Crystal  Symmetry  System  Method  V/N [Å^3/atom]  measured
Ta$_2$Ru$_3$IrAl$_2$  P4mm, #99  -  DFT (r2SCAN)  14.6  -
Nb$_2$VRh  P4/mmm, #123  -  rVV10  16.4  -
Al$_3$BP$_3$Sb  P3m1, #156  -  hybrid DFT (HSE06)  20.2  -
TiIr$_4$Pt  F$\bar{4}$3m, #216  -  DFT (PBEsol)  15.4  -
GaAlBAs$_3$  C222$_1$, #20  -  DFT (LDA)  18.8  -
In2Te5  I4/m  -4.5% biaxial strain in the (001) plane  DFT (LDA)  30.5  unstrained In2Te5 (C2/c): volume 35.19 Å³/atom (diffraction)
cubic trisodium antimonide  Fm$\bar{3}$m, #225  uniaxial strain ∥ [001]: -0.5%  TPSS  26.6  unstrained Na3Sb (P63/mmc): volume 29.48 Å³/atom (diffraction)
Ba$_2$HfOS$_3$  Immm, #71  -  optB88-vdW  24.4  -